Calculated properties

Task: estimate the PBE result for In2GaAlO6 [P-6m2] (-0.75% biaxial strain in the (0001) plane).
Answer: strain normal to the (0001) plane 0.670 %

Task: estimate the PBE+U result for ZnFe5O8 [#8].
Answer: lattice constant a 10.43 Å, lattice constant b 6.064 Å, lattice constant c 6.044 Å and β of the conventional cell 125.4 °

Q: What does PBEsol give for MgZnSSe [P3m1] (-1.2% biaxial strain in the (0001) plane)?
A: The calculated band gap is 1.93 eV.

Q: What does PBE0 give for SnAg2BaSe4 [#23] (+1.5% uniaxial strain along [001])?
A: The calculated band gap is 1.41 eV.
Experiment gives unstrained SnAg2BaSe4 (orthorhombic, I222) a band gap of 1.42 eV.

Task: estimate the r²SCAN result for TeMoO6 [#99] (on the lattice of WMoO6).
Answer: calculated smallest direct gap 1.543 eV

Task: estimate the PBE result for Al2NP [#160] (+1.5% biaxial strain in the (0001) plane).
Answer: volume 15.7 Å³ per atom

Task: estimate the PBE result for a two-dimensional (2D) nanosheet of Sb2S3.
Answer: lattice constant a 3.852 Å, lattice constant b 9.322 Å, mean distance to the nearest neighbour 2.516 Å, height between the outermost atoms 6.647 Å, shortest distance from Sb to its first shell of neighbours 2.489 Å and longest distance from Sb to its first shell of neighbours 2.785 Å

Q: What does PET-MAD-S 1.6+D3(BJ) (machine-learned potential) give for Ga4InYN6 [#8]?
A: The volume is 12.8 Å³ per atom.

Q: What does r²SCAN give for Y2In2AlGaN6 [Pm]?
A: The calculated band gap is 1.71 eV.

Task: estimate the r²SCAN result for CdGe3Cu2O6 [#99].
Answer: density of states within about 0.4 eV of the Fermi level 0.185 states/eV per atom

Q: What does revPBE give for AlGaIn2N4 [#156] (at 9 GPa)?
A: The calculated smallest direct gap is 0.774 eV.

Q: What does rigid-ion Morse (force field) give for Co3MgO4 [#156] (remark: not the ground state)?
A: The elastic constant C44 is 39.95 GPa.

Task: estimate the r2SCAN+D3(BJ) result for ScSbSeTe2 [#11] (-3% biaxial strain in the (001) plane).
Answer: lattice constant a 7.163 Å, lattice constant b 3.929 Å, lattice constant c 10.70 Å, density 5.697 g/cm³, mean distance to the nearest neighbour 2.756 Å and shortest distance from Sc to its first shell of neighbours 2.667 Å

Q: What does r²SCAN give for Al2NiTa [#139]?
A: The formation energy is -0.06 eV per atom.

Task: estimate the PBEsol result for a two-dimensional (2D) nanosheet of MoW3O8.
Answer: calculated smallest direct gap 1.859 eV

Q: What does HSE06@PBE give for Li3As [#194] (on the lattice of Li3Sb)?
A: The calculated band gap is 1.48 eV.

Task: estimate the GW (G₀W₀@LDA) result for MoWSeTe3 [#156] (-0.75% biaxial strain in the (0001) plane) (remark: doubtful).
Answer: calculated band gap 0.97 eV

Task: estimate the LDA result for NbYO4 [#65] (at 7.5 GPa).
Answer: electron effective mass 0.83 electron masses

Task: estimate the PBEsol result for AlYO3 [#167] (+2.25% biaxial strain in the (0001) plane) (remark: doubtful).
Answer: lowest optical phonon at the zone centre (negative if imaginary) 56.72 cm⁻¹

Q: What does non-SCC DFTB+LJ (tight binding) give for h-BN (-1% uniaxial strain along [1-100])?
A: The calculated smallest direct gap is 3.410 eV.
In experiments on BN (hexagonal layered, P63/mmc), the smallest direct gap is 6.36 eV (film, 300 K, photocurrent excitation spectroscopy).

Task: estimate the HSE06 result for Sn5S3Se2 [#44].
Answer: calculated band gap 0.31 eV
When SnS0.60Se0.40 (alloy, Pnma) is measured, the band gap is 1.13 eV (nanostructure, diffuse reflectance).

Q: What does r2SCAN+D3(BJ) give for BTaO4 [#141] (remark: without LO-TO splitting)?
A: The highest zone-center phonon is 1011 cm⁻¹.

Task: estimate the PBE result for Ti2SnBaO6 [#44].
Answer: calculated band gap 1.39 eV

Q: What does r²SCAN give for a sheet of WMo3O12 (-2% biaxial strain in its plane) (remark: doubtful)?
A: The ionization energy is 8.88 eV.

Task: estimate the PBE result for NbTaK2O6 [#25] (+3.6% shear strain between [001] and [100]) (remark: doubtful: the cells may differ in a second way, such as a distortion that only some of them made, so their differences needn't come from the stated change).
Answer: calculated band gap 2.01 eV
In experiments on unstrained KTa0.5Nb0.5O3 (alloy), the band gap is 3.6 eV.

Task: estimate the LDA result for In4PSb3 [#115].
Answer: volume 31.4 Å³ per atom

Q: What does WC give for Ni2Ge [#194] (at 6 GPa)?
A: The volume is 11.1 Å³ per atom.

Q: What does HSE06@PBE give for LuLaO3 [#156]?
A: The calculated band gap is 6.05 eV.
When LuLaO3 (perovskite, Pnma) is measured, the optical gap is 5.6 eV.

Task: estimate the SevenNet-l3i5 (machine-learned potential) result for MoW3O12 [#107] (+2.4% biaxial strain in the (001) plane).
Answer: volume 14.9 Å³ per atom

Q: What does RPBE give for t-ZrO2 (-1.5% biaxial strain in the (100) plane)?
A: The electron effective mass is 0.81 electron masses.

Task: estimate the SevenNet-l3i5 (machine-learned potential) result for Ti2HfBa3O9 [#38].
Answer: volume 13.9 Å³ per atom

Task: estimate the PBE result for Au7InO4 [#12] (+1% biaxial strain in the (100) plane) (remark: doubtful).
Answer: lattice constant a 7.108 Å, mean distance to the nearest neighbour 2.113 Å, shortest distance from O to its first shell of neighbours 2.066 Å and longest distance from O to its first shell of neighbours 2.124 Å